DFT results

1. FeSi (Pm-3m), at 6 GPa: AM05 mean atomic volume 9.9 Å^3/atom
2. Nb$_{6}$BiSb (Pm-3): r2SCAN mean atomic volume 18.8 Å^3/atom
3. Fr3LaF6 (I4/m): BEEF-vdW mean atomic volume 28.7 Å^3/atom
4. chalcopyrite-type CuPN$_{2}$, -1.2% strain applied along the [001] axis: PET-OMat-S+D3(BJ) (machine-learned potential) mean atomic volume 9.5 Å^3/atom
5. Au$_{2}$CdHfSe$_{2}$Te$_{2}$ (Fmm2): r²SCAN+D3(BJ) mean atomic volume 29.3 Å^3/atom
6. Cu$_{3}$SbS$_{4}$ (P-43m), -2.4% strain applied along the [111] axis: PBEsol mean atomic volume 18.8 Å^3/atom; vs measured: unstrained Cu3SbS4 (I-42m): volume 19.49 Å³/atom (diffraction)
7. NaNCO (R3m), pressurized to 5 GPa: PBEsol mean atomic volume 12.3 Å^3/atom; vs measured: NaNCO (R3m) at ambient pressure: volume 13.93 Å³/atom (diffraction)
8. LiAgPb$_{2}$I$_{6}$ (R3), pressurized to 8 GPa: PET-OMat-S (machine-learned potential) mean atomic volume 30.3 Å^3/atom
9. Ca$_{2}$SnSiAs$_{4}$ (I-4): HSE06 mean atomic volume 26.9 Å^3/atom
10. W$_{2}$IrRh (Pmm2): r²SCAN+SOC mean atomic volume 14.8 Å^3/atom
11. SrRu$_{2}$SiP (I4mm): rev-vdW-DF2 mean atomic volume 17.9 Å^3/atom
12. Ga4AlBN6 (R3), at 2 GPa: PBEsol mean atomic volume 10.1 Å^3/atom